Simulation summary

ordered SnS1.5Se0.5 (space group P3m1, No. 156)
functional: PBE+D3(BJ)
remark: without LO-TO splitting
ω_max(Γ): 335 cm⁻¹

ZrO2 (zirconia) (space group P42/nmc, No. 137), +3.6% biaxial strain in the (001) plane
functional: SevenNet-l3i5 (machine-learned potential)
remark: without LO-TO splitting
ω_max(Γ): 594 cm⁻¹
observed: unstrained ZrO2 (tetragonal, P42/nmc): highest zone-centre phonon = 648 cm⁻¹ (powder, Raman spectroscopy)